Computed values

r2SCAN predicts that C13H11Br2N2Sb (Cm) (biaxial ε∥ = +0.8%, (001) plane) has a computed smallest valence-to-conduction band gap at the same k-point of 2.308 eV.
revPBE0 gives Al4B3Sb3As4 (R3m) a computed smallest valence-to-conduction band gap at the same k-point of 0.489 eV.
HSE06 gives bismuth disulfide (C2/m) a computed smallest valence-to-conduction band gap at the same k-point of 2.027 eV.
MGGAC gives LiAsO2 (P4/nmm) a computed smallest valence-to-conduction band gap at the same k-point of 1.617 eV.
HSE06 predicts that K3AlF6 (Fm-3m) (started as Immm) has a computed smallest valence-to-conduction band gap at the same k-point of 8.553 eV and a relative energy vs. the Fm-3m polymorph of -0.28 meV atom⁻¹.
PBEsol+D3(BJ) gives C3H5N5 (P2_1/c) (under 2 GPa pressure) a computed smallest valence-to-conduction band gap at the same k-point of 3.422 eV.
GW (G0W0@HSE06) gives Mo3WO12 (Cm) (biaxial ε∥ = +3%, (001) plane) a computed smallest valence-to-conduction band gap at the same k-point of 4.090 eV.
HSE06 predicts that BeZn2Te3 (Cmc2_1) has a computed smallest valence-to-conduction band gap at the same k-point of 2.688 eV and a median optical transition energy E_med of 5.573 eV.
PBE0-1/3 predicts that C36H30O6 (P-1) has a computed smallest valence-to-conduction band gap at the same k-point of 2.874 eV.
GW (G0W0@PBEsol) predicts that silver pyrosilicate (P2/c) has a computed smallest valence-to-conduction band gap at the same k-point of 1.403 eV.
PBEsol gives Pb5ZnSe5Te (P3) a computed smallest valence-to-conduction band gap at the same k-point of 0.952 eV.
HSE06 predicts that hexagonal SrNiO3 (P63/mmc) has a computed smallest valence-to-conduction band gap at the same k-point of 3.324 eV and a directional harmonic mean hole mass ⟨1/mh*⟩⁻¹ of 2.587 m₀.
mBJ predicts that Al2SnSi3O11 (P1) has a computed smallest valence-to-conduction band gap at the same k-point of 4.198 eV.
HSE06 gives LaY3Hf4O14 (R-3m) (-1.5% biaxial strain in the (0001) plane) a computed smallest valence-to-conduction band gap at the same k-point of 5.197 eV and an average in-plane stress (σxx + σyy)/2 (tensile > 0) of -5.763 GPa.
PBE0 predicts that lanthanum stannate (Fd-3m) (-3% uniaxial deformation along [001]) has a computed smallest valence-to-conduction band gap at the same k-point of 5.082 eV. Measurements on unstrained La2Sn2O7 (pyrochlore, Fd-3m) find a band gap of 4.3 eV.
r2SCANh gives SnC (R3m) a computed smallest valence-to-conduction band gap at the same k-point of 1.538 eV.
HSE06+D3(BJ) gives C3H6O (P2_1/c) (under 6 GPa pressure) a computed smallest valence-to-conduction band gap at the same k-point of 5.200 eV.
HSE06 gives GeS3 (P2_1/m) (cell parameters taken from GeSe3) (remark: doubtful) a computed smallest valence-to-conduction band gap at the same k-point of 0.797 eV.
LDA predicts that InGaPAs (Pmm2) (biaxial ε∥ = +1.6%, (001) plane) has a computed smallest valence-to-conduction band gap at the same k-point of 0.159 eV.
DD-RSH-CAM predicts that Ga6Al2Se5S3 (P3m1) has a computed smallest valence-to-conduction band gap at the same k-point of 2.705 eV.
PBE0-1/3 gives Ba2ZrS2Te2 (I4/mmm) (+1.5% uniaxial deformation along [001]) a computed smallest valence-to-conduction band gap at the same k-point of 1.726 eV.
GFN1-xTB (tight binding) predicts that 2H-tungsten disulfide (shear strain of +1.2% between the [1-100] and [0001] directions) (remark: doubtful: it relaxed to a cell whose proportions differ from the given one's by over 8%) has a computed smallest valence-to-conduction band gap at the same k-point of 2.151 eV. In experiments on unstrained WS2 (P63/mmc), the smallest direct gap is 1.97 eV (spectroscopic ellipsometry).
PBE0 gives CuAu-ordered CuInS2 (P-4m2) (+1.6% biaxial strain in the (001) plane) a computed smallest valence-to-conduction band gap at the same k-point of 1.246 eV and a median optical transition energy E_med of 5.990 eV. In the lab, unstrained CuInS2 (I-42d) shows a band gap of 1.55 eV (bulk).
rev-vdW-DF2 predicts that Ga4Te2SeS (R3m) has a computed smallest valence-to-conduction band gap at the same k-point of 0.263 eV.